DFT results

Crystal & Symmetry & Case & experimental value & Theory & Result \\
\hline
BaCo2Sn2 & I4/mmm & - & - & r2SCAN meta-GGA & electronic density of states near the Fermi level (within about 0.2 eV) 0.737 states/eV per atom; DOS spin polarization near EF -18.46 %; largest local magnetic moment (spin contribution) 0.850 μ_B \\
Pt2Ni2Ru3Rh & I4mm & - & - & HISS & electronic density of states near the Fermi level (within about 0.2 eV) 0.571 states/eV per atom \\
Ti5Mo4 & P-3m1 & +2.4% biaxial strain in the (10-10) plane, other dimensions held & - & r2SCAN+SOC & electronic density of states near the Fermi level (within about 0.2 eV) 1.130 states/eV per atom \\
ordered Ge0.5Si3.5C & Imm2 & +0.75% shear strain between [010] and [001] & - & r2SCAN meta-GGA & electronic density of states near the Fermi level (within about 0.2 eV) 0.051 states/eV per atom; energy relative to the unstrained structure 0.310 meV atom⁻¹; shear stress 0.838 GPa \\
Hf2GaN & R-3m & -1.5% uniaxial strain along [11-20], other dimensions held & - & GGA-PBEsol & electronic density of states near the Fermi level (within about 0.2 eV) 0.335 states/eV per atom; mean Fermi speed 5.231 10⁵ m/s; energy relative to the unstrained structure 3.559 meV atom⁻¹; uniaxial stress (tension positive) -5.035 GPa \\
Sr2CdGeN & P21/m & -3% biaxial strain in the (001) plane & - & r2SCAN meta-GGA & electronic density of states near the Fermi level (within about 0.2 eV) 0.408 states/eV per atom; ⟨σ∥⟩ (tension positive) -3.341 GPa \\
SnSe & Pm-3m & on the lattice of PbSe & - & r2SCAN meta-GGA & electronic density of states near the Fermi level (within about 0.2 eV) 0.444 states/eV per atom; mean Fermi speed 5.628 10⁵ m/s \\
Y2ScIrGa3Sn2 & Amm2 & - & - & r2SCAN+D3(BJ) & electronic density of states near the Fermi level (within about 0.2 eV) 0.257 states/eV per atom \\
L10 iron platinum & P4/mmm & at 8 GPa & FePt (P4/mmm): ordered moment 2.8 μB (for Fe, by neutron diffraction, on a bulk sample) & OFR2 & electronic density of states near the Fermi level (within about 0.2 eV) 0.574 states/eV per atom; mean Fermi speed 5.521 10⁵ m/s; DOS spin polarization near EF -36.02 %; largest local magnetic moment (spin contribution) 2.899 μ_B \\
Mn4SnC2As & P-6m2 & on the lattice of Mn4GeC2As & - & HSE06 hybrid DFT & electronic density of states near the Fermi level (within about 0.2 eV) 0.398 states/eV per atom; DOS spin polarization near EF 10.37 %; largest local magnetic moment (spin contribution) 3.622 μ_B \\
α-Sn & Fd-3m & +3% shear strain between [001] and [110] & - & OFR2 & electronic density of states near the Fermi level (within about 0.2 eV) 0.045 states/eV per atom; energy relative to the unstrained structure 4.029 meV atom⁻¹; shear stress 0.854 GPa \\
AlB2N2Sb & Imm2 & - & - & mTASK & electronic density of states near the Fermi level (within about 0.2 eV) 0.153 states/eV per atom \\
MgAuAg & I4mm & - & - & HISS & electronic density of states near the Fermi level (within about 0.2 eV) 0.252 states/eV per atom; mean Fermi speed 13.98 10⁵ m/s \\
Sc3RuGa3Ge2 & P-62m & - & - & DFT-LDA & electronic density of states near the Fermi level (within about 0.2 eV) 0.314 states/eV per atom \\
La6Co2Pt & P-31m & - & - & HISS & electronic density of states near the Fermi level (within about 0.2 eV) 0.635 states/eV per atom \\
Co2Pb3 & P-3m1 & - & - & WC & electronic density of states near the Fermi level (within about 0.2 eV) 0.859 states/eV per atom; DOS spin polarization near EF -3.28 %; largest local magnetic moment (spin contribution) 0.693 μ_B \\